Computed values

We ran the Wannier-Mott model (on r²SCAN's masses and permittivity) on wolframite-type InVO4 (P2/c) and found that its binding energy of the exciton by the Wannier-Mott model is 0.302 eV and its radius of the exciton by the Wannier-Mott model is 3.9 Å.
We ran optB86b-vdW on Li3Cu6Cl5 (P4/mmm) and found that its energy of formation is -1.0 eV/atom.
When orthorhombic B2TiV (Amm2) is calculated with r2SCAN meta-GGA, the volume is 10 Å³/atom.
When Si(OH)F3 (C2221) is calculated with r2SCAN meta-GGA, the energy of formation is -2.7 eV/atom.
When Bi2Ir2O7 (Fd-3m) is calculated with r2SCAN meta-GGA, the net moment is 0.0 μB/atom.
We ran r²SCAN+rVV10 on rhombohedral GeSnTe2 (R3m) and found that its net moment is 0.0 μB/atom.
When Zr2Rh (C2/m) is calculated with r2SCAN meta-GGA, the density is 7.97 g/cm³, the energy above competing phases is 7 meV/atom, the cohesive energy is 6.19 eV/atom and the states at Fermi level is 1.16 per eV per atom.
When rhombohedral AlO3Sc (R3m) is calculated with r2SCAN meta-GGA, the energy of formation is -3.5 eV/atom.
We ran r2SCAN meta-GGA on orthorhombic CKNO (Ima2) and found that its net moment is 0.0 μB/atom.
We ran r2SCAN meta-GGA on La2Cd14Zn3 (R-3m) and found that its volume is 22 Å³/atom.
We ran r²SCAN+rVV10 on monoclinic B3Be2O24P7 (P2) (remark: without LO-TO splitting) and found that its top optical phonon is 1314 cm-1.
We ran r²SCAN, from the optical spectrum on cubic AlMgPt (F-43m) and found that its plasma energy of the free electrons is 7.36 eV.
When tetragonal Br4SW (I4) is calculated with r²SCAN+rVV10, the density is 4.87 g/cm³, the energy above competing phases is 26 meV/atom and the cohesive energy is 3.45 eV/atom. When Br4SW (P21/c) is measured, the density is 5.06 g/cm³ (single crystal, X-ray density, X-ray diffraction).
When tetragonal AlBaGa3 (I-4m2) is calculated with phonons alone in r²SCAN, at 300 K, the mean free path of electrons at 300 K in r2SCAN is 11.5 nm.
We ran GGA-PBEsol on Ti2Be3Zn (R-3m) and found that its energy of formation is -0.2 eV/atom.
When tetragonal Li2MgO4Si (I-4) is calculated with a calculation of effective masses (r²SCAN on HSE06's structure, without spin-orbit coupling), the hole mass in the lightest direction is 4.67 mₑ, the hole mass in the heaviest direction is 7.19 mₑ, the holes' distance to the next band at their edge is 0.45 eV, the electrons' least distance to the next band, among the states near their edge is 1.58 eV and the holes' least distance to the next band, among the states near their edge is 0.01 eV.
When Tl3(SeO3)F (R3m) is calculated with r²SCAN+rVV10, the density-of-states mass of the electrons is 0.34 mₑ, the electron mass in the lightest direction is 0.31 mₑ, the electron mass in the heaviest direction is 0.38 mₑ, the electrons' distance to the next band at their edge is 0.95 eV, the density-of-states mass of the holes is 4.77 mₑ and the hole mass in the lightest direction is 0.60 mₑ.
We ran vdW-DF3-opt2 on orthorhombic SScSe2 (Cmcm) and found that its volume is 20 Å³/atom.
We ran r2SCAN meta-GGA on orthorhombic AuPtTh (Cmcm) and found that its density is 15.45 g/cm³, its cohesive energy is 5.94 eV/atom and its states at Fermi level is 0.495 per eV per atom.
We ran PBEsol, for the best-conducting or the mean polarisation on tetragonal LuOs2Si2 (I4/mmm) (wavelength: 633, thickness: 10) (remark: above a zero of ε1 at 2.22 eV that is too damped to count) and found that its energy of the lowest plasmon for the best-conducting or the mean polarisation is 20.64 eV.
We ran r²SCAN with independent particles and HSE06's gap on MgInF3 (Pm-3m) and found that its electronic permittivity by independent particles is 3.53, its Abbe number is 16.2, its spread of the onset of absorption between polarisations is 0.00 eV and its absorption coefficient at 589 nm is 0.00 per μm.
When trigonal AlCsMo2O8 (P-3m1) is calculated with r2SCAN meta-GGA, the density is 3.66 g/cm³ and the cohesive energy is 5.64 eV/atom.
When Li2MgAl (F-43m) is calculated with GGA-PBEsol, the phonon-limited resistivity at 300 K along the best direction is 7.93 μΩ cm, the ratio of the highest to the lowest resistivity by direction is 1.00, the phonon-limited resistivity at 77 K by Ziman's formula is 0.90 μΩ cm, the rise of the phonon-limited resistivity with temperature at 300 K is 0.39 % per K, the Drude lifetime of the electrons at 300 K is 16.1 fs and the plasma energy in PBEsol is 6.19 eV.
We ran r2SCAN meta-GGA on Pt7Sn3Se12 (Pm) and found that its net moment is 0.0 μB/atom.
When tetragonal BaBi2Li2 (I4/mmm) is calculated with GGA-PBE, the energy of formation is -0.7 eV/atom.
We ran HSE06 hybrid DFT on Cd2SCl2 (I-4m2) and found that its calculated band gap is 3.3 eV.
We ran HSE06 hybrid DFT on tetragonal F2ORbSc (P4/mmm) and found that its calculated band gap is 5.4 eV.
We ran r²SCAN+rVV10 on monoclinic Br4GaLi (P21/c) and found that its density is 3.93 g/cm³, its energy above competing phases is -36 meV/atom and its cohesive energy is 2.99 eV/atom.
We ran HSE06 hybrid DFT on trigonal BH2N (P3m1) and found that its calculated least direct gap is 7.25 eV.
We ran r2SCAN meta-GGA on rhombohedral H3I3OPb (R3c) and found that its density is 4.42 g/cm³, its energy above competing phases is 20 meV/atom and its cohesive energy is 2.75 eV/atom.
When rhombohedral BHHf (R-3m) is calculated with GGA-PBEsol, the phonon-limited resistivity at 300 K along the best direction is 5.50 μΩ cm, the ratio of the highest to the lowest resistivity by direction is 1.21 and the resistivity at 300 K of a square wire 8 nm wide is 25.7 μΩ cm.
When zircon O4ScV is calculated with r²SCAN+rVV10, the volume is 12 Å³/atom. When it is measured, the volume is 11.72 Å³/atom (diffraction).